Simulation summary

* Cu2Ru3Ir in P-3m1, No. 164: r²SCAN density of electronic states g(E) within roughly 0.4 eV on either side of the Fermi level 0.887 states/eV per atom
* W2RuNi in P4/mmm, Cu substituting for Ru, 1 in 8: LDA density of electronic states g(E) within roughly 0.4 eV on either side of the Fermi level 0.639 states/eV per atom
* IrRuMgGe in F-43m, No. 216: optB88-vdW density of electronic states g(E) within roughly 0.4 eV on either side of the Fermi level 0.433 states/eV per atom
* Pd3Pt in P-6m2, No. 187: r²SCAN+SOC density of electronic states g(E) within roughly 0.4 eV on either side of the Fermi level 1.603 states/eV per atom
* Ta3Ba2NaO9 in P-3m1, No. 164: r²SCAN+rVV10 density of electronic states g(E) within roughly 0.4 eV on either side of the Fermi level 0.194 states/eV per atom
* In5Hf6Sb in Cmmm, No. 65, cadmium on the indium site (Cd_In) (site 2 of 3), 1 in every 15 substituted: HSE density of electronic states g(E) within roughly 0.4 eV on either side of the Fermi level 0.480 states/eV per atom
* V3TiO6 in R3m, No. 160, neutral carbon interstitial defect (C_i), cell size N_atoms = 30: r²SCAN+D3(BJ) (remark: doubtful) density of electronic states g(E) within roughly 0.4 eV on either side of the Fermi level 0.319 states/eV per atom, spin polarization near EF 3.89 %, net μ_spin per cell 0.334 Bohr magnetons, largest local spin magnetic moment μ_spin 1.603 Bohr magnetons
* PdCuTa10 in P-1, No. 2: LDA density of electronic states g(E) within roughly 0.4 eV on either side of the Fermi level 0.837 states/eV per atom
* W9VNbTa in Imm2, No. 44: SOGGA11 density of electronic states g(E) within roughly 0.4 eV on either side of the Fermi level 0.454 states/eV per atom, energy of mixing ΔE_mix (reference states: NbV2W9 and Ta2NbW9, both in space group Immm) 2.859 meV atom⁻¹
* GaNi3LaB in P-31m, No. 162, neutral nickel on the boron site (Ni_B), cell size N_atoms = 36: HSE12s density of electronic states g(E) within roughly 0.4 eV on either side of the Fermi level 0.466 states/eV per atom
* Ir5VSc2B2 in P4/mbm, No. 127: r²SCAN density of electronic states g(E) within roughly 0.4 eV on either side of the Fermi level 0.335 states/eV per atom, spin polarization near EF 51.16 %, largest local spin magnetic moment μ_spin 1.194 Bohr magnetons
* Co2FeSi in Fm-3m: GAM density of electronic states g(E) within roughly 0.4 eV on either side of the Fermi level 0.634 states/eV per atom, spin polarization near EF -51.68 %, largest local spin magnetic moment μ_spin 2.976 Bohr magnetons [expt.: ordered moment 2.6 μB (L2_1 full Heusler, for Fe, 300 K, XMCD at L2)]
* Ca5Mg in P-62m, neutral Ca vacancy (next to 10 Ca and 2 Mg), 36-atom cell: GGA-PBEsol density of electronic states g(E) within roughly 0.4 eV on either side of the Fermi level 1.145 states/eV per atom
* Ag5Pd2 in C2/m, No. 12, copper on the silver site (Cu_Ag) (site 1 of 3), 1 in every 20 substituted: MS0 density of electronic states g(E) within roughly 0.4 eV on either side of the Fermi level 0.290 states/eV per atom
* Pd9Te16N2 in P1, No. 1, pair in the middle configuration: rev-vdW-DF2 density of electronic states g(E) within roughly 0.4 eV on either side of the Fermi level 0.470 states/eV per atom
* Al2HfSc9 in P4/mmm, No. 123: r²SCAN-L density of electronic states g(E) within roughly 0.4 eV on either side of the Fermi level 1.325 states/eV per atom
* AlGaNi2Rh2Ti2 in P-4m2, No. 115, neutral gallium vacancy (V_Ga), cell size N_atoms = 32: GGA-PBEsol density of electronic states g(E) within roughly 0.4 eV on either side of the Fermi level 0.814 states/eV per atom
* Sn6InCuAu4 in R3, No. 146, neutral tin vacancy (V_Sn) (site 1 of 2), cell size N_atoms = 24: r²SCAN+SOC density of electronic states g(E) within roughly 0.4 eV on either side of the Fermi level 0.376 states/eV per atom
* MnYSi in Pnma, No. 62, neutral manganese self-interstitial (Mn_i), cell size N_atoms = 24: r²SCAN+rVV10 density of electronic states g(E) within roughly 0.4 eV on either side of the Fermi level 0.586 states/eV per atom, spin polarization near EF -7.12 %, net μ_spin per cell 3.988 Bohr magnetons, largest local spin magnetic moment μ_spin 3.824 Bohr magnetons
* Al2Pt3Mg3 in P63/mcm, No. 193, lead on the magnesium site (Pb_Mg), 1 in every 12 substituted: GGA-PBEsol density of electronic states g(E) within roughly 0.4 eV on either side of the Fermi level 0.330 states/eV per atom
* Y3MgO in R-3m, No. 166: HSE density of electronic states g(E) within roughly 0.4 eV on either side of the Fermi level 0.456 states/eV per atom
* TaCs2ClBr5 in I4mm, No. 107, tellurium on the chlorine site (Te_Cl), 1 in every 4 substituted: HSE density of electronic states g(E) within roughly 0.4 eV on either side of the Fermi level 0.396 states/eV per atom
* Ca2MgCu2 in P-3m1, neutral N interstitial, 30-atom cell: LDA density of electronic states g(E) within roughly 0.4 eV on either side of the Fermi level 0.591 states/eV per atom
* L12 PtFe3 in Pm-3m, No. 221, antimony on the platinum site (Sb_Pt), 1 in every 8 substituted: HSE (remark: doubtful: the cells may be in different spin or electronic states, so their differences needn't come from the stated change) density of electronic states g(E) within roughly 0.4 eV on either side of the Fermi level 0.373 states/eV per atom, spin polarization near EF -46.86 %, net μ_spin per cell 76.82 Bohr magnetons, largest local spin magnetic moment μ_spin 3.308 Bohr magnetons
* Al7Ag2La2Sr in C2/m, No. 12: r²SCAN density of electronic states g(E) within roughly 0.4 eV on either side of the Fermi level 0.408 states/eV per atom
* Mo7Nb in R-3m, No. 166, zirconium on the niobium site (Zr_Nb), 1 in every 4 substituted: HSE density of electronic states g(E) within roughly 0.4 eV on either side of the Fermi level 0.396 states/eV per atom
* CdLi2Ge in Fm-3m, No. 225, neutral germanium vacancy (V_Ge), cell size N_atoms = 32: optB88-vdW (remark: doubtful) density of electronic states g(E) within roughly 0.4 eV on either side of the Fermi level 0.299 states/eV per atom
* ZrHfCSb in P-3m1, No. 164, neutral carbon self-interstitial (C_i), cell size N_atoms = 32: r²SCAN+SOC density of electronic states g(E) within roughly 0.4 eV on either side of the Fermi level 0.424 states/eV per atom
* AlMgB4 in P6/mmm, No. 191, thallium on the aluminum site (Tl_Al), 1 in every 4 substituted: OFR2 density of electronic states g(E) within roughly 0.4 eV on either side of the Fermi level 0.141 states/eV per atom
* Y2Sc2In2O in I4/mmm: r²SCAN density of electronic states g(E) within roughly 0.4 eV on either side of the Fermi level 0.507 states/eV per atom
* Ti6Ir7Al16 in Fm-3m, In substituting for Ir (site 2 of 2), 1 in 7: OFR2 density of electronic states g(E) within roughly 0.4 eV on either side of the Fermi level 0.345 states/eV per atom
* SnInPt2Ba in P-1, No. 2: GGA-PBEsol density of electronic states g(E) within roughly 0.4 eV on either side of the Fermi level 0.550 states/eV per atom